{"formula": "ScHf6N8", "sg": "Fm-3m", "xc": "Ziman's formula (on r2SCAN's electron-phonon coupling, with PBEsol's spin-orbit correction)", "temperature coefficient of the phonon-limited resistivity at 300 K (r2SCAN, with any spin-orbit correction) [% per K]": 0.448}
{"formula": "monoclinic TaNb4C4(31-2) surface", "sg": "C2/m, No. 12", "xc": "r2SCAN+rVV10", "work function [eV]": 3.76}
{"formula": "rock-salt SnSe", "sg": "Fm-3m", "xc": "r2SCAN+rVV10", "magnetic moment per atom [μ_B/atom]": 0.00}
{"formula": "NiOsO4", "sg": "Cmmm", "xc": "phonons alone in PBEsol, with the spins held in order, at 300 K", "phonon-limited electrical resistivity at 300 K [μΩ cm]": 45.15, "mean free path of conduction electrons at 300 K limited by lattice vibrations alone [nm]": 5.6}
{"formula": "orthorhombic YMg2In3", "sg": "Immm, No. 71", "xc": "DFT (r2SCAN)", "mean atomic volume [Å³/atom]": 25.4}
{"formula": "AgV2O6", "sg": "P-1", "xc": "DFT (r2SCAN)", "formation enthalpy [eV per atom]": -2.00}
{"formula": "rhombohedral ordered Cs0.5K0.5BH4", "sg": "R-3m, No. 166", "xc": "DFT (r2SCAN)", "shear modulus G [GPa]": 7, "elastic modulus [GPa]": 19}
{"formula": "chalcopyrite zinc silicon phosphide", "sg": "I-42d, No. 122", "xc": "DFT (r2SCAN)", "κ_lat along the a axis at 300 K from the phonon Boltzmann equation in r2SCAN [W/m-K]": 27.62, "component of the lattice thermal conductivity tensor along b at 300 K (DFT-r2SCAN, BTE) [W/m-K]": 27.62, "κL,c(300 K) from DFT (r2SCAN) + phonon BTE [W/m-K]": 27.85, "phonon mean free path at which the normalized cumulative κL reaches 0.5 (BTE with r2SCAN, T = 300 K) [nm]": 515.4, "isotopically pure average lattice thermal conductivity at 300 K (r2SCAN, BTE) [W/m-K]": 28.67, "τ_4ph⁻¹/τ_tot⁻¹ for heat-carrying modes (r2SCAN-BTE, T = 300 K) [%]": 5.9}
{"formula": "rhombohedral ordered AgI0.8Cl0.2", "sg": "R3m, No. 160", "xc": "DFT (r2SCAN)", "magnetic moment per atom [μ_B/atom]": 0.00}
{"formula": "tetragonal AgMg2InTe4", "sg": "I-42m, No. 121", "xc": "Boltzmann equation in r2SCAN+rVV10", "proportion of κL due to wave-like phonon tunnelling at 300 K (Boltzmann equation, r2SCAN) [%]": 2.87, "max/min LTC anisotropy at 300 K (DFT-r2SCAN + BTE)": 1.07, "lowest directional κL at 300 K (r2SCAN, phonon BTE) [W/m-K]": 2.37, "r2SCAN BTE mode-averaged phonon linewidth normalized by frequency at 300 K [%]": 1.68, "direction-averaged lattice thermal conductivity κL at 300 K from dispersion-corrected r2SCAN [W/m-K]": 2.5}
{"formula": "Fe3Co4Si", "sg": "R-3m", "case": "(11-20) surface", "xc": "DFT (r2SCAN)", "specific surface energy [J/m2]": 2.52}
{"formula": "trigonal Ca4As2O9", "sg": "P-3c1, No. 165", "xc": "DFT (r2SCAN)", "mass per unit volume [g/cm³]": 4.03, "E_hull (compound itself excluded from the hull) [meV/atom]": 169, "E_coh per atom [eV per atom]": 5.07}
{"formula": "monoclinic Ca2Si5N8", "sg": "Cc, No. 9", "xc": "an optimally tuned hybrid", "calculated band gap [eV]": 5.51, "experiment": "optical gap = 4.44 eV (monoclinic)"}
{"formula": "cubic TmRh3C", "sg": "Pm-3m, No. 221", "xc": "DFT (r2SCAN)", "shear modulus G [GPa]": 88, "elastic modulus [GPa]": 233}
{"formula": "thortveitite-type scandium pyrogermanate", "xc": "r2SCAN+rVV10", "shear modulus G [GPa]": 60, "elastic modulus [GPa]": 160}
{"formula": "tetragonal CuAlGeSe4", "sg": "I-4, No. 82", "xc": "r2SCANh", "calculated direct gap Eg^dir [eV]": 2.10, "calculated SOC-corrected band gap [eV]": 1.97, "mass per unit volume [g/cm³]": 4.87, "E_hull (compound itself excluded from the hull) [meV/atom]": 2, "experiment": "CuAlGeSe4 (tetragonal): band gap = 2.25 eV, density = 4.75 g/cm³ (experimental density)"}
{"formula": "trigonal Fe2Co3Si", "sg": "P-3m1, No. 164", "xc": "DFT (r2SCAN)", "formation enthalpy [eV per atom]": -0.34}
{"formula": "inverse spinel NFO", "sg": "P4122, No. 91", "case": "temperature: 300", "xc": "r2SCAN+U", "remark": "without scattering by spins", "phonon thermal conductivity κph in the direction where it is highest, from the Boltzmann equation with r2SCAN+U at 300 K [W/m-K]": 28.22, "directionally averaged isotopically pure lattice thermal conductivity κ_lat at 300 K from the Boltzmann transport equation with r²SCAN+U [W/m-K]": 27.40, "BTE-calculated LTC along the a axis at 300 K using r2SCAN+U [W/m-K]": 26.64, "r2SCAN+U phonon thermal conductivity in the b direction at 300 K from the Boltzmann transport equation [W/m-K]": 26.64, "κph ∥ c (300 K, BTE, r2SCAN with Hubbard U) [W/m-K]": 28.22, "experiment": "NiFe2O4 (Fd-3m): thermal conductivity = 12.3 W/(m K) (polycrystal, 93.3% dense, 300 K, laser flash diffusivity); NiFe2O4 (inverse spinel, Fd-3m): thermal conductivity = 3.8 W/(m K) (298 K, approximate value)"}
{"formula": "rhombohedral Mg3TeO6 (magnesium orthotellurate)", "sg": "R-3, No. 148", "xc": "r2SCANh", "magnetic moment per atom [μ_B/atom]": 0.00}
{"formula": "tetragonal RbNa2NbO4(101) surface", "sg": "I-42m, No. 121", "xc": "DFT (r2SCAN)", "remark": "perhaps lowered by a distortion", "specific surface energy [J/m2]": 0.81}
{"formula": "orthorhombic NbRhSi(012) surface", "sg": "Pnma, No. 62", "xc": "DFT (r2SCAN)", "specific surface energy [J/m2]": 2.64}
{"formula": "ScAsO3", "sg": "Pnma", "xc": "r2SCAN, of the electrons alone, at long wavelengths", "n_max − n_min": 0.093, "n": 2.215}
{"formula": "ZnNiMnO4", "sg": "P4322", "xc": "a learned potential, harmonic, on a structure that the potential relaxed and DFT didn't", "lowest Γ-point optical phonon frequency from a machine-learned potential (negative if imaginary) [cm^-1]": 124, "highest Γ-point phonon frequency without LO-TO splitting (machine-learning potential) [cm^-1]": 714, "lowest cell-doubling zone-boundary phonon frequency (MLIP, imaginary modes shown as negative) [cm^-1]": 78, "largest imaginary phonon frequency from a machine-learning potential (given as negative, 0 if none) [cm^-1]": 0, "MLIP maximum phonon frequency [cm^-1]": 720, "MLIP-predicted mean phonon wavenumber [cm^-1]": 388}
{"formula": "monoclinic Fe6Ge5", "sg": "C2/m, No. 12", "xc": "DFT (r2SCAN)", "largest local moment [μ_B]": 2.51, "net magnetization [T]": 1.02, "abs(P(EF)) [%]": 28, "energy change from FM to the most stable non-FM ordering [meV per magnetic atom]": 21}